First-principles data

According to GW (G0W0@PBE), rock-salt LiCl (space group Fm-3m, no. 225) has a theoretical band gap of 9.04 eV. Measurements on it find a band gap of 9.4 eV.
At the PBE level, Be3La2As3P (space group Amm2, no. 38) shows a theoretical band gap of 0.00 eV.
At the PBEsol level, NaSi2 (space group P4_132, no. 213) shows a theoretical band gap of 0.00 eV.
At the r2SCAN+rVV10 level, a (100)-oriented surface of Pb2SnSe3 (space group I4/mmm, no. 139) (t_film = 8.6 Å) shows a theoretical band gap of 1.06 eV. Experiment gives Pb2SnSe3 (alloy, Fm-3m) a band gap of 0.1 eV (film, doped, 2 K, infrared Landau-level magneto-spectroscopy).
At the vdW-DF level, the (10-10) surface of lonsdaleite (C) (space group P63/mmc) (4.4 Å film, hydrogen-capped) shows a theoretical band gap of 3.32 eV. Experimentally, bulk C (diamond, Fd-3m) has a band gap of 5.5 eV (298 K).
According to LDA, TiCo6Si2Ge4 (space group P-6m2, no. 187) has a theoretical band gap of 0.00 eV.
At the HSE06@PBE level, a (110)-oriented surface of B3 MgO (t_film = 8.0 Å) shows a theoretical band gap of 4.49 eV. As measured, bulk MgO (rock-salt, Fm-3m) has a band gap of 7.8 eV (approximate).
At the HSE06 level, NaSnN (space group P63mc) shows a theoretical band gap of 1.82 eV.